DFT results

| Formula | Space group | Case | Theory | Remark | Calculated smallest direct gap [eV] | measured |
|---|---|---|---|---|---|---|
| lithium iodide | - | slab model of the (001) surface, thickness ≈ 15 Å, Ag substituted for the outermost Li | r2SCAN+rVV10 | - | 3.058 | - |
| TaVO5 | P21/m | (010) surface, 3.7 Å film | HSE | - | 3.368 | - |
| InGaSeTe | C2 | (100) surface, 8.4 Å film | HSE06@PBE | - | 1.608 | - |
| KAgSb2S4 | C2 | - | r2SCANh | - | 1.708 | - |
| Ge2CO2 | I-4m2 | 2D slab, number of layers: 5 | PBE0@PBE | - | 3.629 | - |
| titanium(IV) sulfide | I-42d | (110) surface plane, film thickness 9.5 Å | GLLB-SC | - | 2.290 | - |
| Ga2Al2PN3 | Fmm2 | (110) surface plane, film thickness 4.8 Å | HSE06@PBE | - | 1.916 | - |
| rock-salt MgS | Fm-3m | (001) surface, 12.9 Å film | r²SCAN | - | 3.853 | - |
| LiCuS | P63/mmc | - | GGA-PBE | - | 0.765 | - |
| skippenite (Bi2Se2Te) | R-3m | 2D slab, 1-layer slab | r2SCAN+D3(BJ) | - | 1.662 | bulk Bi2Se2Te (alloy, R-3m): band gap 0.25 eV (ARPES at 10-80 K) |
| SrAgSeF | P4/nmm | - | HSE06@PBE | - | 1.976 | - |
| GeBiSbTe4 | R3m | 2D slab, 1-layer slab | HSE | - | 0.844 | bulk GeBiSbTe4 (trigonal, R-3m): band gap 0.2 eV |
| hafnium dioxide | P4_2/nmc | - | revPBE | - | 4.867 | HfO2 (phase not stated): smallest direct gap 5.9 eV |
| chalcopyrite magnesium silicon nitride | - | (110) surface plane, film thickness 8.1 Å | GGA-PBE | - | 2.666 | MgSiN2 (Pna21): smallest direct gap 6.35 eV (film, optical transmittance) |
| ordered Ge0.5Si0.5O2 | Cmmm | - | GGA-PBEsol | - | 3.040 | - |
| HfPt2S6 | P-31m | - | HSE06@PBE | - | 2.079 | - |
| zinc-blende GaN | F-43m | (110) surface, 6.4 Å film | HSE06@PBE | - | 2.737 | bulk GaN (zincblende, F-43m): band gap 3.3 eV (low temperature) |
| In2AlP3 | Imm2 | (010) surface plane, film thickness 18.2 Å | RPBE | - | 1.638 | - |
| ordered PbS0.8Se0.2 | I4/mmm | (100) surface plane, film thickness 4.2 Å | HSE | - | 2.512 | - |
| ordered GaP0.5As0.5 | P3m1 | - | r²SCAN | - | 1.115 | GaP0.5As0.5 (alloy, F-43m): smallest direct gap 2.04 eV (polycrystal, 1e+17 carriers per cm³, 300 K, electroreflectance) |
| Mg2ZnO3 | Immm | (010) surface, 8.5 Å film | PW91 | - | 2.554 | - |
| 1T-hafnium disulphide | - | - | LDA | - | 1.636 | - |
| SnBiSbTe4 | R-3m | sheet, 1 layer | LAK | doubtful: the k-points may have missed a band edge, or a crossing of bands | 0.812 | - |
| HgSbS3 | P-1 | 2D slab, number of layers: 2 | PBE+D3(BJ) | - | 1.090 | - |
| wurtzite aluminium phosphide | P6_3mc | (11-20) surface plane, film thickness 3.9 Å | PBE0@PBE | - | 3.880 | bulk AlP (phase not stated): smallest direct gap 3.62 eV (77 K) |
| ordered NaCl0.2Br0.8 | I4/mmm | - | GGA-PBE | - | 4.153 | - |
| lithium selenogallate | I-42d | (110) surface plane, film thickness 10.4 Å | GGA-PBEsol | - | 2.303 | bulk LiGaSe2 (I-42d): band gap 3.4 eV (powder, optical band gap) |
| ordered Mg0.5Zn0.5O | Pmc2_1 | (010) surface plane, film thickness 5.6 Å | GGA-PBEsol | - | 2.082 | Mg0.5Zn0.5O (alloy, P63mc): band gap 4.5 eV (film) |
| indium(III) antimonide | - | slab model of the (110) surface, thickness ≈ 9 Å | PBE+D2 | - | 0.702 | - |
| GeSnSTe | R3m | (11-20) surface plane, film thickness 6.3 Å | HSE06@PBE | - | 1.377 | - |
| ordered ZnSe0.5Te0.5 | P3m1 | (11-20) surface plane, film thickness 4.1 Å | HSEsol | - | 3.628 | bulk ZnSe0.5Te0.5 (alloy, F-43m): band gap 2.3 eV |
| tin(IV) selenide | I-42d | (110) surface plane, film thickness 13.4 Å | PW91 | - | 1.156 | bulk SnSe2 (P-3m1): smallest direct gap 1.62 eV (optical measurement) |